Task: estimate the PBEsol result for Ti2Si3C5 (P3m1, No. 156) (-0.5% uniaxial strain along [0001]).
Answer: lowest optical-branch frequency at the BZ center (negative for an imaginary mode) 89.24 1/cm

Q: What does HSEsol give for KCd4P3 (R-3m, No. 166) (+1.5% biaxial strain in the (0001) plane)?
A: The theoretical energy band gap is 0.35 eV.

Q: What does PBEsol give for indium monotelluride (InTe) (P63/mmc, No. 194)?
A: The V/N is 36.2 A^3/atom.
Experimentally, InTe (Fm-3m) has a volume of 29.22 Å³/atom (diffraction).

Task: estimate the PET-MAD-S 1.6 (machine-learned potential) result for Ti3VC2N2 (Cm, No. 8).
Answer: lowest optical-branch frequency at the BZ center (negative for an imaginary mode) 187.2 1/cm

Task: estimate the r2SCAN+D3(BJ) result for zincblende zinc oxide.
Answer: V/N 11.6 A^3/atom
In experiments on ZnO (P63mc), the volume is 11.90 Å³/atom (293 K, diffraction).

Task: estimate the rev-vdW-DF2 result for In4C2Sn (R3m, No. 160) (+4.5% biaxial strain in the (0001) plane, other dimensions held).
Answer: mean nearest-neighbor separation 2.556 Å, minimum first-shell distance around Sn 2.946 Å and longest center-to-vertex distance in the Sn coordination polyhedron 2.946 Å

Task: estimate the PBEsol result for Al2B3N5 (R3m, No. 160) (-1.5% uniaxial strain along [0001]).
Answer: theoretical minimum direct energy gap 3.656 eV

Q: What does revPBE give for tin dioxide (SnO2) (Fd-3m, No. 227) (at 1.5 GPa) (remark: doubtful)?
A: The hole conductivity effective mass (directional harmonic mean) is 2.808 m_e.